Simulation summary

BiSbAs2 (R3m) | HSE06+D3(BJ) (remark: without LO-TO splitting) | top optical phonon: 223 cm-1
monoclinic lead thiosilicate (Pb2SiS4) (P2_1/m) | HSE06 (remark: without LO-TO splitting) | top optical phonon: 550 cm-1
Zr4RuCu (Cmmm) | MACE-MPA-0 (machine-learned potential) (remark: without LO-TO splitting) | top optical phonon: 194 cm-1
triclinic AlIn3N2PAs (P1), uniaxial [001] strain of -3%, laterally clamped | HSE06 (remark: without LO-TO splitting) | top optical phonon: 691 cm-1
rhombohedral ScV3O6 (R3) | r2SCAN (remark: without LO-TO splitting) | top optical phonon: 614 cm-1
L12 Pd3Sn, +3% isotropic strain within the (110) plane | MACE-MPA-0 (machine-learned potential) (remark: without LO-TO splitting) | top optical phonon: 186 cm-1
rhombohedral Sr2CuZn (R3m) | r2SCAN (remark: without LO-TO splitting) | top optical phonon: 168 cm-1
rhombohedral SnSb2Te4 (R-3m) | BEEF-vdW (remark: without LO-TO splitting) | top optical phonon: 156 cm-1; vs expt.: highest zone-centre phonon = 160.9 cm⁻¹ (Raman scattering)